{"formula": "O₈TaTi₃", "sg": "P2", "xc": "r²SCAN+U", "linear pressure coefficient of Eg [meV/GPa]": -14.0, "calculated volume deformation potential of the band gap aV [eV]": 3.11, "calculated volume deformation potential of the minimum direct band gap [eV]": 2.84, "d ln μ/d ln V of the magnetic moment μ": 0.06, "bulk modulus −V(∂P/∂V) [GPa]": 222}
{"formula": "Ba2PtHfO6", "sg": "Fm-3m", "xc": "r²SCAN", "linear pressure coefficient of Eg [meV/GPa]": 27.0, "calculated volume deformation potential of the band gap aV [eV]": -4.80, "calculated volume deformation potential of the minimum direct band gap [eV]": -4.79, "bulk modulus −V(∂P/∂V) [GPa]": 178}
{"formula": "Y2ZnCrO6", "sg": "P-1", "xc": "r²SCAN+U", "linear pressure coefficient of Eg [meV/GPa]": 1.3, "calculated volume deformation potential of the band gap aV [eV]": -0.20, "calculated volume deformation potential of the minimum direct band gap [eV]": -0.16, "d ln μ/d ln V of the magnetic moment μ": 0.35, "bulk modulus −V(∂P/∂V) [GPa]": 160}
{"formula": "ClInS₄Sb₂", "sg": "C2/m", "xc": "r²SCAN+rVV10", "linear pressure coefficient of Eg [meV/GPa]": -30.6, "calculated volume deformation potential of the band gap aV [eV]": 1.00, "calculated volume deformation potential of the minimum direct band gap [eV]": 0.41, "bulk modulus −V(∂P/∂V) [GPa]": 32.5}
{"formula": "OSrTeZn", "sg": "P6₃mc", "xc": "r²SCAN", "linear pressure coefficient of Eg [meV/GPa]": 86.7, "calculated volume deformation potential of the band gap aV [eV]": -4.40, "calculated volume deformation potential of the minimum direct band gap [eV]": -4.40, "bulk modulus −V(∂P/∂V) [GPa]": 50.7}
{"formula": "CrO₁₂V₅", "sg": "C2", "xc": "r²SCAN+U", "linear pressure coefficient of Eg [meV/GPa]": -34.0, "calculated volume deformation potential of the band gap aV [eV]": 2.51, "calculated volume deformation potential of the minimum direct band gap [eV]": 2.77, "d ln μ/d ln V of the magnetic moment μ": 0.15, "bulk modulus −V(∂P/∂V) [GPa]": 73.9}
{"formula": "Ag₂MnNiO₄", "sg": "P2/m", "xc": "r²SCAN+U", "linear pressure coefficient of Eg [meV/GPa]": 0.3, "calculated volume deformation potential of the band gap aV [eV]": -0.05, "calculated volume deformation potential of the minimum direct band gap [eV]": -0.07, "d ln μ/d ln V of the magnetic moment μ": 0.52, "bulk modulus −V(∂P/∂V) [GPa]": 147}
{"formula": "KBe2(BO3)F2", "sg": "R-3c", "xc": "r²SCAN", "linear pressure coefficient of Eg [meV/GPa]": 218, "calculated volume deformation potential of the band gap aV [eV]": -6.06, "calculated volume deformation potential of the minimum direct band gap [eV]": -6.06, "bulk modulus −V(∂P/∂V) [GPa]": 27.7, "experiment": "bulk modulus = 31 GPa (synchrotron powder XRD to 10.2 GPa)"}
{"formula": "Cl₈Cs₃Nb", "sg": "P6₃mc", "xc": "r²SCAN+rVV10", "linear pressure coefficient of Eg [meV/GPa]": -13.0, "calculated volume deformation potential of the band gap aV [eV]": 0.19, "calculated volume deformation potential of the minimum direct band gap [eV]": 0.21, "bulk modulus −V(∂P/∂V) [GPa]": 14.3}
{"formula": "AgCa₂O₆W", "sg": "P2₁/c", "xc": "r²SCAN", "linear pressure coefficient of Eg [meV/GPa]": 0.5, "calculated volume deformation potential of the band gap aV [eV]": -0.06, "calculated volume deformation potential of the minimum direct band gap [eV]": 0.19, "d ln μ/d ln V of the magnetic moment μ": 0.21, "bulk modulus −V(∂P/∂V) [GPa]": 127}
{"formula": "α-quartz-type AlO₄P", "xc": "r²SCAN", "linear pressure coefficient of Eg [meV/GPa]": 102, "calculated volume deformation potential of the band gap aV [eV]": -3.34, "calculated volume deformation potential of the minimum direct band gap [eV]": -3.03, "bulk modulus −V(∂P/∂V) [GPa]": 32.8, "experiment": "bulk modulus = 36 GPa (berlinite, single crystal, isothermal, pressure derivative assumed 4, static compression)"}
{"formula": "Hg₂O₅Re", "sg": "P1̄", "xc": "r²SCAN+rVV10", "linear pressure coefficient of Eg [meV/GPa]": -97.3, "calculated volume deformation potential of the band gap aV [eV]": 3.07, "calculated volume deformation potential of the minimum direct band gap [eV]": 2.12, "bulk modulus −V(∂P/∂V) [GPa]": 31.5}
{"formula": "BiMgNa", "sg": "P4/nmm", "xc": "r²SCAN+rVV10", "linear pressure coefficient of Eg [meV/GPa]": 107, "calculated volume deformation potential of the band gap aV [eV]": -2.93, "calculated volume deformation potential of the minimum direct band gap [eV]": -3.01, "bulk modulus −V(∂P/∂V) [GPa]": 27.4}
{"formula": "NbV3O10", "sg": "P-4m2", "xc": "r²SCAN+rVV10", "linear pressure coefficient of Eg [meV/GPa]": -25.5, "calculated volume deformation potential of the band gap aV [eV]": 1.17, "calculated volume deformation potential of the minimum direct band gap [eV]": 1.17, "bulk modulus −V(∂P/∂V) [GPa]": 45.7}
{"formula": "AuRhS₂", "sg": "R3̄m", "xc": "r²SCAN", "linear pressure coefficient of Eg [meV/GPa]": -3.2, "calculated volume deformation potential of the band gap aV [eV]": 0.34, "calculated volume deformation potential of the minimum direct band gap [eV]": 0.28, "bulk modulus −V(∂P/∂V) [GPa]": 107}
{"formula": "MgO₆W₂", "sg": "Pmn2₁", "xc": "r²SCAN+U", "linear pressure coefficient of Eg [meV/GPa]": -15.8, "calculated volume deformation potential of the band gap aV [eV]": 2.21, "d ln μ/d ln V of the magnetic moment μ": 0.22, "bulk modulus −V(∂P/∂V) [GPa]": 140}
{"formula": "Na3LaBi2S6", "sg": "C2/m", "xc": "r²SCAN", "linear pressure coefficient of Eg [meV/GPa]": 9.8, "calculated volume deformation potential of the band gap aV [eV]": -0.41, "calculated volume deformation potential of the minimum direct band gap [eV]": -1.03, "bulk modulus −V(∂P/∂V) [GPa]": 42.1}
{"formula": "Cu₂MgSSe₃Si", "sg": "Cm", "xc": "r²SCAN", "linear pressure coefficient of Eg [meV/GPa]": 70.4, "calculated volume deformation potential of the band gap aV [eV]": -4.91, "calculated volume deformation potential of the minimum direct band gap [eV]": -4.91, "bulk modulus −V(∂P/∂V) [GPa]": 69.7}
{"formula": "Mg₂As₂O₇·2H₂O", "sg": "P2₁/c", "xc": "r²SCAN", "linear pressure coefficient of Eg [meV/GPa]": 45.7, "calculated volume deformation potential of the band gap aV [eV]": -2.67, "calculated volume deformation potential of the minimum direct band gap [eV]": -2.39, "bulk modulus −V(∂P/∂V) [GPa]": 58.5}
{"formula": "Cl₃F₂Sb", "sg": "I4̄", "xc": "r²SCAN+rVV10", "linear pressure coefficient of Eg [meV/GPa]": -57.5, "calculated volume deformation potential of the band gap aV [eV]": 0.64, "calculated volume deformation potential of the minimum direct band gap [eV]": 0.46, "bulk modulus −V(∂P/∂V) [GPa]": 11.1}
{"formula": "AgF₅GaLi", "sg": "C2/c", "xc": "r²SCAN", "linear pressure coefficient of Eg [meV/GPa]": -35.2, "calculated volume deformation potential of the band gap aV [eV]": 1.46, "calculated volume deformation potential of the minimum direct band gap [eV]": 1.46, "bulk modulus −V(∂P/∂V) [GPa]": 41.4}
{"formula": "I₆SnTh", "sg": "P3̄1c", "xc": "r²SCAN+rVV10", "linear pressure coefficient of Eg [meV/GPa]": -147, "calculated volume deformation potential of the band gap aV [eV]": 2.78, "calculated volume deformation potential of the minimum direct band gap [eV]": 2.58, "bulk modulus −V(∂P/∂V) [GPa]": 19.0}
{"formula": "BaNbSbO6", "sg": "P-31c", "xc": "r²SCAN", "linear pressure coefficient of Eg [meV/GPa]": 10.7, "calculated volume deformation potential of the band gap aV [eV]": -0.87, "calculated volume deformation potential of the minimum direct band gap [eV]": -0.87, "bulk modulus −V(∂P/∂V) [GPa]": 81.8}
{"formula": "Cu₂S₂Se₂SnZn", "sg": "Fmm2", "xc": "r²SCAN", "linear pressure coefficient of Eg [meV/GPa]": 32.0, "calculated volume deformation potential of the band gap aV [eV]": -2.24, "calculated volume deformation potential of the minimum direct band gap [eV]": -2.24, "bulk modulus −V(∂P/∂V) [GPa]": 70.2}